{"formula": "Ir1 Rb1 Se2", "sg": "R-3m", "case": "in the KIrSe2 lattice", "xc": "DD-r2SCANH", "calculated VBM–CBM gap [eV]": 1.83}
{"formula": "Bi2 Ge1 Se4", "sg": "R-3m", "case": "pressurized to 1.5 GPa", "xc": "rVV10", "calculated VBM–CBM gap [eV]": 0.22}
{"formula": "Cd1 F10 Hg1 In2", "sg": "P-1", "xc": "SG4", "calculated VBM–CBM gap [eV]": 2.29}
{"formula": "Cs1 Li1 Mg1 S2", "sg": "C2/m", "xc": "DFT-HSE06", "calculated VBM–CBM gap [eV]": 4.23}
{"formula": "Hf1 N2 O1 Ti1", "sg": "I4mm", "case": "biaxial ε_∥ = -0.8%, (110) plane", "xc": "DFT-HSE06", "calculated VBM–CBM gap [eV]": 2.07}
{"formula": "cubic gallium antimonide", "case": "shear strain of +2.25% between the [110] and [001] directions", "expt.": "unstrained GaSb (zincblende, F-43m): band gap = 0.67 eV (300 K)", "xc": "DFT-HSE06", "calculated VBM–CBM gap [eV]": 0.68}
{"formula": "Ag2ZnSiS2Se2", "sg": "Fmm2", "xc": "DD-RSH-CAM+SOC", "calculated VBM–CBM gap [eV]": 1.90}
{"formula": "Hf1 Sc2 Zn6", "sg": "P6/mmm", "xc": "DFT-r2SCAN", "calculated VBM–CBM gap [eV]": 0.00}
{"formula": "Li2 Na1 Sb1", "sg": "Fm-3m", "xc": "DFT-PBEsol", "calculated VBM–CBM gap [eV]": 0.67}
{"formula": "Cd4 Se1 Sn2 Te5", "sg": "P3m1", "xc": "DFT-HSE06", "calculated VBM–CBM gap [eV]": 0.00}
{"formula": "F3 O3 Rb3 W1", "sg": "R3", "case": "in the K3WO3F3 lattice", "xc": "Hartree-Fock+SOC", "calculated VBM–CBM gap [eV]": 14.70}
{"formula": "AlCu", "sg": "P6/mmm", "case": "-2.4% uniaxial strain along [1-100]", "expt.": "unstrained AlCu (body-centered orthorhombic): band gap = 0 eV (metallic, no gap)", "xc": "DFT (LDA)", "calculated VBM–CBM gap [eV]": 0.00}
{"formula": "Re1 S3 Ta1 Te1", "sg": "P3m1", "xc": "HSE06+D3(BJ)", "calculated VBM–CBM gap [eV]": 0.00}
{"formula": "Zn6SSeTe4", "sg": "P3m1", "xc": "DFT (LDA)", "calculated VBM–CBM gap [eV]": 0.37}
{"formula": "Ag3 Nb1 S2 Se1 Te1", "sg": "Cm", "case": "biaxial ε_∥ = +2%, (001) plane", "xc": "HISS", "calculated VBM–CBM gap [eV]": 2.26}
{"formula": "Hf1 Pt2 Se4 Te2", "sg": "P-3m1", "case": "in the TiPt2Se4Te2 lattice", "xc": "HISS", "calculated VBM–CBM gap [eV]": 0.00}
{"formula": "K2H2Te", "sg": "C2/c", "xc": "DD-RSH-CAM", "calculated VBM–CBM gap [eV]": 5.26}
{"formula": "cristobalite-type germanium oxide", "sg": "P4_12_12", "expt.": "GeO2 (rutile, P42/mnm): band gap = 4.68 eV (10 K, optical absorption)", "xc": "PBEsol0", "calculated VBM–CBM gap [eV]": 6.13}
{"formula": "fluorite-type PtAl2", "sg": "Fm-3m", "case": "-1.2% uniaxial strain along [111]", "expt.": "unstrained PtAl2 (Fm-3m): band gap = 0 eV (a metal, no gap)", "xc": "MS1", "calculated VBM–CBM gap [eV]": 0.00}
{"formula": "Cu2 Ga1 In1 Se4", "sg": "I-4", "case": "under uniaxial strain of -1% in the [110] direction", "xc": "DFT-HSE06", "calculated VBM–CBM gap [eV]": 1.07}
{"formula": "O6 Te1 W1", "sg": "R-3", "xc": "evGW0@r2SCAN", "calculated VBM–CBM gap [eV]": 3.75}
{"formula": "Hg2 Pb1 Se1 Te3 Zn1", "sg": "Pmm2", "case": "in the ZnCdHg2SeTe3 lattice", "xc": "DFT-HSE06", "calculated VBM–CBM gap [eV]": 0.42}
{"formula": "K2 Rb2 S1 Se1", "sg": "Pmn2_1", "case": "biaxial ε_∥ = +0.5%, (010) plane", "xc": "DFT-HSE06", "calculated VBM–CBM gap [eV]": 3.05}
{"formula": "AuAsS", "sg": "Pnma", "case": "on the lattice of CuAsS", "xc": "DFT-PBEsol", "calculated VBM–CBM gap [eV]": 0.00}